Measurements on N2 (Pa-3) at ambient pressure find a highest zone-centre phonon of 2328 cm⁻¹ (Raman). With HSE06+D3, we obtain for orthorhombic N in C222$_1$, No. 20 (at 1 GPa) (remark: without LO-TO splitting) a highest zone-center phonon frequency of 2557 cm⁻¹.
With PBEsol, we obtain for tetragonal MgAg$_6$Al in P4/mmm, No. 123 (remark: without LO-TO splitting) a highest zone-center phonon frequency of 234 cm⁻¹.
With PBEsol, we obtain for trigonal Au$_2$Al$_3$ in P-3m1, No. 164 (remark: without LO-TO splitting) a highest zone-center phonon frequency of 273 cm⁻¹.
Calculations on monoclinic InGa$_2$Sb$_3$ in C2/m, No. 12 with r²SCAN (remark: without LO-TO splitting) yield a highest zone-center phonon frequency of 235 cm⁻¹.
In experiments on ZnTe (zinc blende, F-43m), the highest zone-centre phonon is 177 cm⁻¹ (single crystal, 300 K, off-resonance Raman). Calculations on ZnTe in P3m1 with Stillinger-Weber (force field) (remark: without LO-TO splitting) yield a highest zone-center phonon frequency of 280 cm⁻¹.
Calculations on monoclinic ZrTi$_2$SnS$_8$ in P2/m, No. 10 (+1.5% biaxial strain in the (001) plane, other dimensions held) with rVV10 (remark: without LO-TO splitting) yield a highest zone-center phonon frequency of 339 cm⁻¹.
With HSE06, we obtain for tetragonal TaVNbRu in P4mm, No. 99 (on the lattice of TaVMoRu) (remark: without LO-TO splitting) a highest zone-center phonon frequency of 315 cm⁻¹.
With optB88-vdW, we obtain for trigonal ZrWS$_3$Te in P3m1, No. 156 (remark: without LO-TO splitting) a highest zone-center phonon frequency of 359 cm⁻¹.
Calculations on trigonal TiWVC$_3$ in P3m1, No. 156 with HSE06 (remark: without LO-TO splitting) yield a highest zone-center phonon frequency of 703 cm⁻¹.
Calculations on cubic Cs$_2$S in Fm-3m, No. 225 with PBEsol (remark: without LO-TO splitting) yield a highest zone-center phonon frequency of 135 cm⁻¹.
Calculations on tetragonal RbF$_2$ in I4/mmm, No. 139 (+1% uniaxial strain along [100]) with SevenNet-l3i5 (machine-learned potential) (remark: without LO-TO splitting) yield a highest zone-center phonon frequency of 430 cm⁻¹.
Calculations on tetragonal LiCuSc$_2$S$_4$ in I-42m, No. 121 with r²SCAN (remark: without LO-TO splitting) yield a highest zone-center phonon frequency of 349 cm⁻¹.
With PET-MAD-S 1.6 (machine-learned potential), we obtain for tetragonal BaMg$_2$In$_2$ in I4/mmm, No. 139 (remark: without LO-TO splitting) a highest zone-center phonon frequency of 204 cm⁻¹.
Calculations on Pb3ZnS3Te in R3m with BLYP (remark: doubtful: it relaxed to a cell whose proportions differ from the given one's by over 8%; without LO-TO splitting) yield a highest zone-center phonon frequency of 256 cm⁻¹.
In the lab, unstrained Cu2CdSnTe4 (I-42m) shows a highest zone-centre phonon of 196 cm⁻¹ (powder, Raman). With PET-MAD-S 1.6 (machine-learned potential), we obtain for Cu2CdSnTe4 in I-42m (+2.25% uniaxial strain along [100], other dimensions held) (remark: without LO-TO splitting) a highest zone-center phonon frequency of 176 cm⁻¹.
With PBEsol, we obtain for Hg4STe3 in R3m (remark: without LO-TO splitting) a highest zone-center phonon frequency of 238 cm⁻¹.
Calculations on orthorhombic WAu$_2$ in Immm, No. 71 with PET-OMat-S (machine-learned potential) (remark: without LO-TO splitting) yield a highest zone-center phonon frequency of 145 cm⁻¹.
With r²SCAN, we obtain for trigonal Cd$_3$Zn$_3$S$_5$Se in P3m1, No. 156 (on the lattice of Mg3Zn3S5Se) (remark: without LO-TO splitting) a highest zone-center phonon frequency of 363 cm⁻¹.
With r²SCAN, we obtain for tetragonal Ta$_2$Si$_3$C$_4$Ge in I-4m2, No. 119 (-3% biaxial strain in the (110) plane) (remark: without LO-TO splitting) a highest zone-center phonon frequency of 758 cm⁻¹.
With PBEsol, we obtain for hexagonal SrPt$_3$Cu$_2$ in P6/mmm, No. 191 (remark: without LO-TO splitting) a highest zone-center phonon frequency of 266 cm⁻¹.
With PBEsol, we obtain for TaRhNiLi in I-4m2 (remark: without LO-TO splitting) a highest zone-center phonon frequency of 494 cm⁻¹.
In the lab, unstrained GaN (F-43m) shows a highest zone-centre phonon of 552 cm⁻¹. With r²SCAN, we obtain for NaCl-type GaN (+3% biaxial strain in the (110) plane) (remark: without LO-TO splitting) a highest zone-center phonon frequency of 225 cm⁻¹.
Calculations on Zr4V2CN5 in P3m1 with PET-OMAD-S (machine-learned potential) (remark: without LO-TO splitting) yield a highest zone-center phonon frequency of 687 cm⁻¹.
With HSE06, we obtain for LiAgGa2S4 in I-42m (+2.4% biaxial strain in the (001) plane) (remark: without LO-TO splitting) a highest zone-center phonon frequency of 376 cm⁻¹.